Simulation summary

compound; symmetry; case; functional; remark; calculated band gap [eV]; experiment
Sr3SSe2; P-6m2; on the lattice of Ca3SSe2; HSE06@PBE; -; 2.88; -
trigonal ordered MoSe1.5Te0.5; P3m1; ε_biax = -1% in the (0001) plane; GW (G0W0@PBE); doubtful; 0.78; MoSe1.5Te0.5 (alloy, P63/mmc): optical gap 1.42 eV (1 layer, photoluminescence peak)
Nb3Ti2Ge3; P63/mcm; -; DFT-PBEsol; -; 0.00; -
orthorhombic NbWMo2Se8; Pmm2; ε_biax = -1.5% in the (010) plane; GFN1-xTB (tight binding); -; 0.00; -
rhombohedral BiSbSeTe2; R3m; external pressure of 6 GPa; GW (G0W0@PBE); doubtful: the gap is so narrow that the bands may be crossed or inverted; 0.09; -
rhombohedral ordered Sn0.3Si0.7; R3m; -; HSEsol; -; 0.64; -
InGa2Al2N5; Cm; -; HSE06@PBE; -; 2.86; -
trigonal Hf2N2S; P-3m1; -; DFT-PBE; -; 0.89; -
NiAs-type MoN; P63/mmc; ε_biax = +1.5% in the (0001) plane; LDA (VWN); -; 0.00; unstrained MoN (hexagonal, ordered, P63mc): band gap 0 eV (a metal, no gap)
galena (PbS); Fm-3m; initially in the B1 phase; GW (G0W0@PBE); -; 0.62; band gap 0.41 eV (powder, diffuse reflectance)
trigonal ordered TiSe0.75Te1.25; P3m1; -; DFT (LDA); -; 0.00; -
rhombohedral ZnBiF6; R-3; [0001] axis strained uniaxially by -1.2%; DFT-PBE; -; 0.00; -
cubic Ag2S; Fm-3m; -; HSEsol; -; 0.00; Ag2S (α, monoclinic): band gap 1.0 eV (298 K, approximate)
AlGaN2; P-6m2; -; DFT-r2SCAN; -; 2.02; -
ScInAl2N4; I-4; +2% biaxial strain in the (001) plane, other dimensions held; PW91; -; 2.23; -
hexagonal Ta3FeS6; P6322; -1.5% strain along [0001], no Poisson relaxation; DFT-PBEsol; -; 0.00; unstrained Ta3FeS6 (P6322): band gap 0 eV (metallic, no gap)
orthorhombic Au4In7Sb; Amm2; +3% strain along [010], no Poisson relaxation; DFT-PBEsol; -; 0.00; -
cubic Cu2O; Pn-3m; ε_biax = +2.4% in the (111) plane; HSEsol; -; 1.98; unstrained Cu2O (cuprite, Pn-3m): band gap 2.1 eV
orthorhombic TiHf2O6; C222; [100]–[010] shear strain: +2.4%; DFT-PBEsol; -; 4.30; -
InGaPAs; Cm; -; DFT-HSE06; -; 0.83; -
cubic Al3Te4; Fd-3m; in the unit cell of Ga3Te4; r2SCAN+D4; -; 0.00; -
ZnTiO2Cl2; Pmm2; on the lattice of CdTiO2Cl2; PBEsol0; -; 4.20; -
CsLiCrO4; F-43m; -3% biaxial strain in the (111) plane; HSEsol; -; 4.04; -
orthorhombic PbZrO3; Amm2; ε_biax = -1.2% in the (001) plane; DFT (LDA); -; 2.50; -